First-principles data

Li3GaAl2O6 (space group C2/m), (100) surface, 4.3 Å film
functional: revPBE
theoretical band gap: 2.34 eV

Mn2LaGe2 (space group I4/mmm, No. 139)
functional: DFT-LDA
theoretical band gap: 0.00 eV

Ge2TeSe, sheet
functional: GLLB-SC
theoretical band gap: 1.58 eV

Co2TiHfSb2 (space group R3m, No. 160), (11-20) face, 4.2 Å film
functional: HSE06 hybrid DFT
remark: doubtful: the step to a band edge, which was taken from another method's bands, may not hold here
theoretical band gap: 0.77 eV

brookite (titania)
functional: DFT (PBEsol)
theoretical band gap: 2.33 eV
expt.: band gap 3.2 eV (brookite, approximate)

Y2La4O9 (space group C2/m, No. 12), (100) face, 13.5 Å film
functional: r2SCAN meta-GGA
theoretical band gap: 2.09 eV

PdNiGeSi (space group Pmc21)
functional: r2SCAN meta-GGA
theoretical band gap: 0.00 eV

1T-titanium diselenide (space group P-3m1, No. 164), 2D sheet, 4 layers
functional: DFT (PBE)
theoretical band gap: 0.00 eV
expt.: TiSe2 (normal phase, 3 trilayers, P-3m1): band gap 0.04 eV (few layers, film, 3 layers, 300 K, ARPES lineshape fitting)

Pb7S6Se (space group C2/m, No. 12)
functional: DFT (PBE)
theoretical band gap: 0.48 eV

Si3Ge (space group Imm2, No. 44)
functional: BLYP
theoretical band gap: 0.48 eV

wurtzite GaN (space group P63mc), (10-10) surface, 5.5 Å film
functional: DFT (PBE)
theoretical band gap: 2.05 eV
expt.: bulk GaN (2H, P63mc): band gap 3.4 eV

Si2SnGe (space group P31m, No. 157)
functional: PBE0
theoretical band gap: 1.50 eV